Computed values

Within DFT-r2SCAN, Cu5InSi2Se8(001) (C2) is found to have a surface energy of 0.36 J/m². The (130) facet of copper gold oxide (Cu2AuO4) (C2/c) was studied in r2SCAN+U+rVV10, where its surface energy equals 1.44 J/m². RbKHf6Ti9C12O6 (P312) was studied in DFT-PBEsol, where its net magnetic moment equals 0.00 μB per atom. lanthanum yttrium titanium sulfide (LaYTi2S6) (P21/m) was studied in DFT-r2SCAN, where its volume equals 20.9 Å³ per atom. bismuth copper oxide (Bi2CuO4) (P4/ncc) was studied in r2SCAN+U+rVV10, where its volume equals 14.8 Å³ per atom. Experiment gives Bi2CuO4 (P4/ncc) a volume of 14.90 Å³/atom (diffraction). ordered Hf0.5Zr0.5I4 (P-1) was studied in the study of doping limits (r2SCAN+rVV10, against HSE06's band edges), where its p-type doping limit above the valence-band top equals -0.44 eV, its n-type doping limit below the conduction-band bottom equals -0.65 eV and its higher doping limit equals -0.44 eV. Na2ThOs4Si2P2 (I4/mmm) (face: (0 0 1)) was studied in DFT-r2SCAN, where its share of the equilibrium shape on {001} equals 68 %. Within vdW-DF-cx, BeGe3N3F5 (P-31m) is found to have a formation energy of -1.58 eV per atom. ZrMn3SnB (P6/mmm) was studied in DFT-r2SCAN, where its formation energy equals -0.18 eV per atom. Within SCAN, chalcopyrite CdSiAs2 (I-42d) is found to have a density of 5.08 g/cm³. As measured, it has a density of 5.12 g/cm³ (chalcopyrite, X-ray density, X-ray diffraction). Within r2SCAN+rVV10, the (01-13) facet of barium silver sulfide (Ba6AgS5) (P-3m1) is found to have a surface energy of 0.51 J/m². lead lanthanum thorium oxide (Pb4La4Th5O20) (Cmcm) was studied in DFT-r2SCAN, where its net magnetic moment equals 0.00 μB per atom.